Computed values

r²SCAN + SOC run on SrSi2O5 in Cmce, mobile holes (h⁺) finished: Seebeck coefficient at 300 K (doping 1e+18 per cm³) = 658 μV/K, Seebeck coefficient at 300 K (doping 1e+19 per cm³) = 460 μV/K, Seebeck coefficient at 300 K (doping 1e+20 per cm³) = 264 μV/K, Seebeck coefficient at 300 K (doping 1e+21 per cm³) = 81 μV/K
DFT-r2SCAN run on triclinic magnesium pyroborate, calculated at 300 K finished: lattice thermal conductivity (a) = 12 W/(m K), lattice thermal conductivity (b) = 11 W/(m K), lattice thermal conductivity (c) = 10 W/(m K)
DFT-r2SCAN run on scheelite-type BaMoO4 in I41/a finished: isochoric specific heat at 298 K = 0.389 J/(g K)
r²SCAN+U run on LuWO4 in I41/a finished: energy above hull = 38 meV/atom, density = 9.76 g/cm³
r²SCAN+rVV10 run on aluminium selenide in Imm2, calculated at 600 K finished: lattice thermal conductivity within one 100 nm grain (a) = 5.5 W/(m K), lattice thermal conductivity within one 100 nm grain (b) = 2.5 W/(m K), lattice thermal conductivity within one 100 nm grain (c) = 2.3 W/(m K)
r²SCAN+U run on CuFeV4O12 in C2 finished: switching barrier upper bound = 78.3 meV/atom
DFT-r2SCAN run on KFeS2 in C2/c finished: volume = 25.0 Å³ per atom; vs experimental value: volume = 24.80 Å³/atom (diffraction)
r²SCAN+U and PBEsol+U run on CoPt3O6 in Cmmm finished: electronic permittivity = 13.4, ionic permittivity = 3.71, refractive index = 3.66, birefringence = 1.023, reflectance below the gap = 0.326, electronic polarisability = 21.5 Å³ per formula unit